DFT results

Experiment gives As2O5 (P212121) a = 4.626, b = 8.45, c = 8.646 Å (diffraction, on the paper's own axes). Within DFT (PBEsol), orthorhombic As<sub>2</sub>O<sub>5</sub> is found to have an a-axis lattice constant of 4.640 Å, a cell length b of 8.583 Å and a c of 8.677 Å.
rock-salt ThC [Fm-3m] was studied in revPBE, where its volume per atom equals 19.4 A^3/atom.
Experimentally, AgCd2GaS4 (Pmn21) has a = 8.139, b = 6.939, c = 6.601 Å (on the paper's own axes). Within OFR2, wurtz-stannite AgCd<sub>2</sub>GaS<sub>4</sub> is found to have an a-axis lattice constant of 8.114 Å, a cell length b of 6.885 Å and a c of 6.594 Å.
NaV<sub>2</sub>O<sub>5</sub> [Pmmn] was studied in RPBE (remark: in its own antiferromagnetic order), where its total magnetic moment per atom equals 0.00 Bohr magnetons per atom.
Measurements on RhGa3 (Cmc21) find a volume of 15.56 Å³/atom (diffraction). RhGa3 [P42/mnm] was studied in revPBE, where its volume per atom equals 18.2 A^3/atom.
Experiment gives Mg2Si (Fm-3m) a refractive index of 4 (at 550 nm, approximate value). Within r2SCAN with independent particles and HSE06's gap, at 589 nm, Mg2Si [Fm-3m] (on the r2SCAN structure) is found to have an index of refraction of 4.72 and a linear birefringence of 0.000.
Within B3LYP, Ru2Ge3 [P-4c2] is found to have a formation energy per atom of -0.34 eV per atom.
Experimentally, LiIn (Fd-3m) has a C44 of 26.66 GPa (single crystal, 293 K, ultrasonic). LiIn [Fd-3m] was studied in revPBE+D3, where its c<sub>33</sub> equals 46.3 GPa, its c<sub>44</sub> equals 36.3 GPa and its c<sub>66</sub> equals 36.3 GPa.
Measurements on GdRh (phase not stated) find a saturation moment per atom of 3.3 μB (4.2 K). Within hybrid DFT (HSE06), B2 GdRh is found to have a total magnetic moment per atom of 3.44 Bohr magnetons per atom.
When CuI (F-43m) is measured, the volume is 29.08 Å³/atom (diffraction). γ-CuI was studied in BEEF-vdW, where its volume per atom equals 29.3 A^3/atom.
In experiments on ZnFe2O4 (Fd-3m), the bulk modulus is 174 GPa (powder, synchrotron X-ray diffraction in He or Ne). Within DFT (r2SCAN), spinel ZnFe<sub>2</sub>O<sub>4</sub> is found to have a compression modulus of 183 GPa.
MnIrSn [F-43m] was studied in SCAN, where its formation energy per atom equals -0.31 eV per atom.